Computed values

| formula | symmetry | method | V/N [Å³/atom] | experiment |
|---|---|---|---|---|
| Au3Cu2 | P4132 | r²SCAN | 15 | - |
| SnBa3O4 | Pmn21 | HSE06 | 20 | - |
| weberite-type TaY3O7 | C2221 | HSE06 | 13 | volume 13.17 Å³/atom (diffraction) |
| Al7In8AgO24 | P-6m2 | HSEsol | 11 | - |
| InGa3Sb3As | P63mc | r²SCAN+rVV10 | 28 | - |
| α-bismuth(III) oxide | P21/c | r²SCAN+U | 17 | volume 16.51 Å³/atom (diffraction) |
| AlPmO3 | R-3c | r²SCAN | 10 | - |
| SnY4Na2Se2S6 | C2/m | r²SCAN | 25 | - |